Measurements on KH3PO4F (P21/c) find a volume of 11.91 Å³/atom (250 K, diffraction). At the r2SCAN+rVV10 level, KH3PO4F [P63] shows a volume of 10.6 Å³ per atom.